Simulation summary

crystal; symmetry; system; functional; average volume per atom [A^3/atom]; expt.
SrCu2Ag3; #160; -; DFT-r2SCAN; 19; -
MoPd2Au2; #164; -; DFT-r2SCAN; 16; -
TiS2; #166; -; rVV10; 20; TiS2 (C2/m): volume = 39.12 Å³/atom (diffraction)
Mg2BiAsP2; #1; -; DFT-HSE06; 24; -
Al3As2Sb; P63mc; -; PET-OMat-S (machine-learned potential); 26; -
ordered AlAs0.25Sb0.75; #121; -; DFT-HSE06; 28; -
alpha-cristobalite GeO2; -; -; HISS; 16; GeO2 (P42/mnm): volume = 9.22 Å³/atom (diffraction)
ordered Si0.5Ge0.5; #164; -; DFT-r2SCAN; 21; -
Sc2ZnAl; #123; under biaxial strain of +3% in the (110) plane; DFT-r2SCAN; 20; -
CaLiAuAl; #36; -; DFT-PBEsol; 21; -
ordered Mg0.5Cd0.5S0.5Se0.5; #160; -; DFT-r2SCAN; 26; -
KSrI3; Cmcm; -; DFT-r2SCAN; 44; -